Simulation summary

FeCoB2 [P21/m], +4.5% strain applied along the [001] axis
functional: DFT (PBEsol)
total magnetic moment per atom: 0.29 μB/atom

Ta2O5 [Pmmn], (001) in-plane biaxial strain of +2.25%, no out-of-plane cell relaxation
functional: DFT (PBEsol)
theoretical lowest direct bandgap: 2.720 eV
measured: unstrained Ta2O5 (Amm2): band gap = 4.0 eV (powder, diffuse reflectance)

ZnPtSe2 [P-3m1]
functional: SevenNet-0 (machine-learned potential)
formation energy from the elements: -0.30 eV/atom

Cr2OSI2 [Pmm2], pressurized to 3 GPa
functional: DFT-LDA
volume per atom: 20.4 Å³ per atom

Mg2SnGeO6 [R3], +2.25% [0001]/[11-20] shear strain
functional: RPBE+D3
theoretical lowest direct bandgap: 3.204 eV

MnFe2Pt2Ni7 [Pmmm]
functional: PET-OMat-S (machine-learned potential)
bulk modulus B: 172 GPa

Co5Pd3 [C2/m], -3% uniaxial strain along [010]
functional: vdW-DF-cx
total magnetic moment per atom: 1.21 μB/atom

Sn4C3Ge [P-4m2]
functional: DFT-LDA
theoretical band gap Eg: 0.00 eV

HgZn3S4 [P3m1]
functional: DFT (PBEsol)
volume per atom: 20.7 Å³ per atom

Ti3WAl8 [Amm2]
functional: DFT (r2SCAN)
DOS near EF (about ±0.4 eV): 0.474 states/eV per atom

Mn4Ti2O9F2 [C2/m]
functional: PBE+U
highest spin moment of any atom: 4.030 μ_B

Cd2AsBr, two-dimensional (2D) nanosheet
functional: PBE+D3(BJ)
remark: doubtful
vacuum work function: 4.47 eV